First-principles data

Within DFT-PBEsol, ordered Ge0.5Si0.5O2 (space group F-43m, cubic) is found to have a volume per atom of 18.9 Å³/atom.

Within DFT-PBEsol, FeCo7 (space group Fm-3m) (-2% biaxial strain in the (001) plane) is found to have a volume per atom of 10.3 Å³/atom.

Mg2Ta2O7 (space group C2/m) (-1.5% uniaxial strain along [100]) was studied in DFT-r2SCAN, where its volume per atom equals 13.5 Å³/atom.

Within MACE-MPA-0 (machine-learned potential), rosiaite-type PbSb2O6 (-3% (0001) biaxial strain) is found to have a volume per atom of 14.8 Å³/atom. As measured, unstrained PbSb2O6 (P-31m) has a volume of 14.49 Å³/atom (diffraction).

antifluorite Mg2C (-1.5% (001) biaxial strain) was studied in DFT-HSE06, where its volume per atom equals 12.8 Å³/atom.

Within PET-MAD-S 1.6 (machine-learned potential), TiW2Ge2 (titanium tungsten germanide) (space group P4/mbm, tetragonal) is found to have a volume per atom of 15.6 Å³/atom.

Ce2O2S (space group P-3m1, trigonal) (+2% (0001) biaxial strain) was studied in SevenNet-l3i5 (machine-learned potential), where its volume per atom equals 18.8 Å³/atom.

the Ta-Pt-Pd compound TaPt2Pd (space group Pmmn, orthorhombic) was studied in DFT-PBEsol, where its volume per atom equals 15.2 Å³/atom.

the Zn-Cu compound Zn4Cu3 (space group I4/mmm, tetragonal) was studied in DFT-PBEsol, where its volume per atom equals 12.6 Å³/atom.

Within PET-MAD-S 1.6 (machine-learned potential), InGaAlP3 (indium gallium aluminum phosphide) (space group I4mm, tetragonal) is found to have a volume per atom of 19.4 Å³/atom.

WGe2 (tungsten germanide) (space group I4/mmm, tetragonal) (-2.4% (110) biaxial strain) was studied in DFT-HSE06, where its volume per atom equals 14.4 Å³/atom.

Within r2SCAN+D3(BJ), Ca2Mg2SiGe (space group Pmc21, orthorhombic) is found to have a volume per atom of 22.6 Å³/atom.

Ga3In4As4Sb3 (space group R3m, rhombohedral) (at 8 GPa) was studied in DFT-r2SCAN, where its volume per atom equals 25.7 Å³/atom.

Within DFT-PBEsol, NaSrSbCl6 (space group P312, trigonal) is found to have a volume per atom of 29.1 Å³/atom.

Within DFT-r2SCAN, LuBiO2 (lutetium bismuth oxide) (space group R-3m, rhombohedral) (-1.5% [0001] uniaxial strain) is found to have a volume per atom of 17.5 Å³/atom.

Within N12, K2H4CoTe2O10 (space group P-1, triclinic) is found to have a volume per atom of 13.3 Å³/atom.

Within PET-OMat-S+D3(BJ) (machine-learned potential), C2HCl5 (space group Pnma, orthorhombic) (at 1.5 GPa) is found to have a volume per atom of 19.2 Å³/atom.

TlSe-type InTe (-1.6% (100) biaxial strain) was studied in r2SCANh, where its volume per atom equals 32.6 Å³/atom. In the lab, unstrained InTe (Fm-3m) shows a volume of 29.22 Å³/atom (diffraction).

Within r2SCAN+D3(BJ), C2H8Cl2N4S2Zn (space group P-1) is found to have a volume per atom of 13.0 Å³/atom.

Within DFT-r2SCAN, the Ti-Cu-Al compound TiCu3Al8 (space group C222, orthorhombic) (at 3 GPa) is found to have a volume per atom of 15.0 Å³/atom.

Mg2CdCl6 (magnesium cadmium chloride) (space group C2/m, monoclinic) was studied in rev-vdW-DF2, where its volume per atom equals 23.1 Å³/atom.

Within DFT-r2SCAN, GaAl4N2P3 (space group I-4m2, tetragonal) (+0.5% [001] uniaxial strain) is found to have a volume per atom of 15.7 Å³/atom.

the Nd-Ni-Ga compound NdNi10Ga3 (space group Fmm2, orthorhombic) was studied in DFT-PBE, where its volume per atom equals 13.1 Å³/atom.

Ba3MgTa2O9 (barium magnesium tantalum oxide) (space group P-3m1, trigonal) (at 3 GPa) was studied in DFT-r2SCAN, where its volume per atom equals 13.4 Å³/atom. In the lab, Ba3MgTa2O9 (P-3m1) at ambient pressure shows a volume of 13.65 Å³/atom (diffraction).

Li2CdSiTe4 (space group I-42m) was studied in PBEsol+D3(BJ), where its volume per atom equals 28.5 Å³/atom.

Within r2SCAN+rVV10+SOC, GeBi2S2Te2 (space group Imm2, orthorhombic) (at 6 GPa) is found to have a volume per atom of 26.5 Å³/atom.

Sc3TlO (scandium thallium oxide) (space group Pm-3m, cubic) was studied in LAK, where its volume per atom equals 18.2 Å³/atom.

MgBeZn4Se6 (magnesium beryllium zinc selenide) (space group P3m1, trigonal) was studied in SevenNet-0 (machine-learned potential), where its volume per atom equals 23.1 Å³/atom.

Within DFT (LDA), Mg5ZnSTe5 (space group P3m1, trigonal) is found to have a volume per atom of 30.1 Å³/atom.

Within DFT-PBEsol, ordered MnAl1.5Ga1.5 (space group C222, orthorhombic) (-2.4% (001) biaxial strain) is found to have a volume per atom of 13.3 Å³/atom.

Na3Ba3Sb2Bi (space group P-62m, hexagonal) was studied in DFT-PBEsol, where its volume per atom equals 34.7 Å³/atom.

Within DFT-r2SCAN, Mg3Pb4S7 (magnesium lead sulfide) (space group R-3m, rhombohedral) is found to have a volume per atom of 22.6 Å³/atom.